Simulation summary

ordered In$_{0.5}$Ga$_{0.5}$Se (Cc) was studied in r²SCAN, where its mean distance from Ga to its 4 nearest neighbours equals 2.421 Å. Within Stillinger-Weber (force field), ordered ZnS$_{0.2}$Se$_{0.6}$Te$_{0.2}$ (Imm2) (remark: without LO-TO splitting) is found to have a top optical phonon of 429 cm-1. Ca$_{4}$Sn$_{6}$AlZn (P1) was studied in HSE06, where its volume equals 26.7 Å³/atom. YCo2SiAs (I4mm) was studied in r²SCAN, where its density of states within about 0.2 eV of the Fermi level equals 0.434 states/eV per atom, its spin polarisation near the Fermi level equals 7.93 % and its largest spin moment on one atom equals 0.802 μB. V2STe3 (P-3m1) was studied in r2SCAN+rVV10, where its volume equals 24.0 Å³/atom. Within PBEsol, Hf2VCN2 (Cm) is found to have a longitudinal speed of sound in a polycrystal of 6.023 km/s, a transverse speed of sound in a polycrystal of 3.273 km/s and an elastic Debye temperature of 488.8 K. Within r²SCAN, CaB2ZrS3O3 (P1) is found to have a volume of 15.3 Å³/atom. Within r²SCAN, Si7Ge9 (P3m1) (+1.6% uniaxial strain along [0001]) is found to have a volume of 21.8 Å³/atom. Within SevenNet-0 (machine-learned potential), SrZn$_{3}$Ag$_{2}$ (P6/mmm) is found to have a lowest optical phonon at the zone centre (negative if imaginary) of 51.22 cm⁻¹. Within PBEsol, K$_{5}$PS (P4/mmm) is found to have a shear modulus (Hill average) of 11.43 GPa, a Young's modulus (Hill average) of 28.40 GPa, an elastic constant C11 of 37.22 GPa, an elastic constant C12 of 6.24 GPa and an elastic constant C13 of 12.90 GPa. Cs$_{2}$InCl$_{5}$ (I4mm) was studied in PBEsol (remark: doubtful), where its hole mass (harmonic mean over directions) equals 2.731 m_e. moissanite-6H (carborundum) (+3% biaxial strain in the (11-20) plane) was studied in r²SCAN, where its volume equals 10.9 Å³/atom. When unstrained SiC (6-layer polytype, P63mc) is measured, the volume is 10.36 Å³/atom (diffraction).